Calculated properties

crystal	symmetry	system	experiment	functional	remark	result
Sb2As2Se3Te3	Pm	[100] axis strained uniaxially by -1.2%	-	PBE+D3(BJ)	-	V/N 27.6 A^3/atom
SrMg2N2	P4mm	[100] axis strained uniaxially by -1.5%	-	AM05	-	direction-averaged hole mass mh (harmonic mean) 1.117 m_e; energy difference ΔE with respect to the unstrained lattice 1.912 meV/atom; applied uniaxial stress (σ > 0 for tension) -2.563 GPa
Ti5MoN6	C2/m	[001] axis strained uniaxially by -2.4%	-	PBEsol	-	theoretical band gap Eg 0.00 eV
B1 CdSe	-	-	CdSe (P63mc): volume = 28.05 Å³/atom (diffraction)	SCAN	-	V/N 22.9 A^3/atom
BaSr2Ti3O9	P-3m1	+1% biaxial strain in the (11-20) plane	-	HSE06	-	theoretical band gap Eg 3.24 eV
GaN	P63/mmc	-	GaN (P63mc): volume = 11.52 Å³/atom (diffraction)	GFN1-xTB (tight binding)	-	V/N 12.8 A^3/atom
zinc-blende BeSe	F-43m	-3.6% uniaxial strain along [111]	unstrained BeSe (F-43m): band gap = 4.2 eV	HSE06	-	theoretical band gap Eg 3.15 eV
ordered Bi2Se0.5S2.5	P21/m	-	-	PBEsol	doubtful	direction-averaged hole mass mh (harmonic mean) 0.949 m_e
FeCoPtNi	Pmmm	+2% biaxial strain in the (001) plane, other dimensions held	-	LDA	-	average DOS within approximately ±0.2 eV of the Fermi level 0.821 states/eV per atom; spin polarization near the Fermi level -45.02 %; maximum site-projected spin moment 2.839 μ_B
W2Se3Te	Pmn21	-	-	PBE+D3(BJ)	-	V/N 21.1 A^3/atom
GaAlO3	-	isolated sheet	-	PBEsol	-	unit cell dimension a 2.973 Å; ⟨dNN⟩ 1.823 Å; separation of the outermost nuclei along the surface normal 4.429 Å
Cs4TiGeCl12	R-3m	-	-	PET-OMat-S (machine-learned potential)	-	isotropic shear modulus μ (Hill approximation) 4.34 GPa; modulus of elasticity (Hill average) 11.17 GPa; C11 15.11 GPa; C12 6.00 GPa; C13 5.34 GPa; C33 15.47 GPa